Computed values

- Fe1 Ni1 Rh1 (I4mm): MN15-L magnetic moment 1.52 μB per atom
- Co3 Mn4 Pt1 (Im3̄m): PBEsol magnetic moment 2.12 μB per atom
- antiperovskite Mn₃InN (Pm3̄m): LDA (VWN) magnetic moment 1.66 μB per atom; vs experiment: saturation moment per atom = 0.618 μB (perovskite, ferromagnetic, per Mn atom)
- Pd8 Ti1 V1 (P4/m): LDA magnetic moment 0.00 μB per atom
- YMn2Pb2 (I4/mmm): BEEF-vdW (remark: not the ground state) magnetic moment 1.51 μB per atom
- RuCuBi2O6 (R3), at 6 GPa: PBEsol+SOC (remark: not the ground state) magnetic moment 0.21 μB per atom
- L12 Fe₃Ge, -3% [111] uniaxial strain, lateral dimensions fixed: HSE06 magnetic moment 2.12 μB per atom; vs experiment: unstrained Fe3Ge (cubic L1_2 (ε1), Pm-3m): saturation moment per atom = 1.65 μB (0 K)
- Cl3 Cu1 (C2/m), uniaxial [001] strain of -1.2%: HSE06+D3(BJ) magnetic moment 0.00 μB per atom
- Fe8 In1 (I4/mmm): r2SCAN magnetic moment 2.38 μB per atom
- Ba2 Fe1 La1 O6 (Fm3̄m), lattice parameters set to Ba₂ScFeO₆ values: LC-ωPBE magnetic moment 0.30 μB per atom
- Al1 Co4 Ga1 Ge1 In1 (Pmm2): optB86b-vdW magnetic moment 0.22 μB per atom
- Co1 Ir1 Ta10 (C2/m): HSE06 magnetic moment 0.05 μB per atom
- Au1 Co1 Cu1 (P3m1), (112̄0) biaxial strain, ε = +2%: LDA magnetic moment 0.55 μB per atom
- 1T-chromium diselenide: r2SCAN+rVV10 magnetic moment 0.77 μB per atom
- Al1 Cr1 Ni1 Ti1 (F4̄3m), uniaxial [001] strain of +1.2%: PBEsol magnetic moment 0.27 μB per atom
- Ba1 Ca2 Fe1 O5 (Immm): PBEsol (remark: doubtful: the k-mesh, or the interpolation on it, may be too coarse) magnetic moment 0.31 μB per atom
- β-manganese monoboride, (100) biaxial strain, ε = +1%: HSE06 magnetic moment 1.58 μB per atom; vs experiment: unstrained MnB (Pnma): saturation moment per atom = 0.93 μB (VSM)
- Ca2FeO3 (P-3m1): PBEsol0 magnetic moment 0.67 μB per atom
- Ag2CoAl3 (P4/mmm): MS0 magnetic moment 0.15 μB per atom
- Ga1 Mn1 (P2₁3), lattice parameters set to MnSi values: AM05 magnetic moment 0.86 μB per atom
- Ag3 Ti1 (P6₃/mmc), (0001) biaxial strain, ε = -1%: r2SCAN magnetic moment 0.41 μB per atom
- Co6 Ga1 Ge4 Zn1 (P6/mmm): r2SCAN magnetic moment 0.26 μB per atom
- Eu1 Pt1 Si1 Sn2 (I4mm): LDA+U magnetic moment 1.40 μB per atom
- CdCo2O3 (P3m1): PBEsol (remark: not the ground state) magnetic moment 0.97 μB per atom
- Mn3Cu (Pm-3m), on the lattice of Mn3Pt: HSE06 magnetic moment 2.96 μB per atom
- Fe5 Ni1 (P4/mmm): WC (remark: not the ground state) magnetic moment 2.13 μB per atom
- Ag1 Co2 Ru1 (P3m1), pressurized to 3 GPa: LDA magnetic moment 0.70 μB per atom
- Ag1 N1 Ni3 (Pm3̄m), (001) biaxial strain, ε = +1.5%: PBEsol magnetic moment 0.04 μB per atom
- In4 Sc3 Ti1 (I4/mmm): r2SCAN magnetic moment 0.37 μB per atom
- Co1 Cu1 Ge4 Mn2 Y2 (C222): MVS magnetic moment 0.87 μB per atom
- CsCl-type cobalt monosilicide, [001]–[110] shear strain: +6.75%: HSE06 magnetic moment 0.48 μB per atom
- Co2 Sr1 Zr1 (P4/mmm): r2SCAN magnetic moment 0.36 μB per atom